| compound | symmetry | system | lab value | theory | volume [Å³ per atom] |
|---|---|---|---|---|---|
| KNaPt4Se3S3 | Cm | - | - | PET-OMAD-S+D3(BJ) (machine-learned potential) | 20.9 |
| Ga₃PAs₂ | P3m1 | - | - | PBE | 22.7 |
| ReO3-type FeF₃ | Pm3̄m | -0.8% biaxial strain parallel to (001) | unstrained FeF3 (R-3c): volume = 12.98 Å³/atom (diffraction) | r²SCAN | 14.2 |
| HfTi2MoN4 | P3m1 | - | - | PBE | 10.3 |
| GeSc₂Se₂Te₂ | I4̄m2 | -1.6% biaxial strain parallel to (001) | - | PET-OMat-S (machine-learned potential) | 26.2 |
| La2Ag17 | R-3m | - | - | PET-OMat-S (machine-learned potential) | 20.4 |
| Ag-Cu-Al compound Ag₂Cu₂Al₃ | I4mm | +0.5% biaxial strain parallel to (001) | - | PBEsol | 14.5 |
| WSeS | Cm | -1% biaxial strain parallel to (001) | - | GFN1-xTB (tight binding) | 17.5 |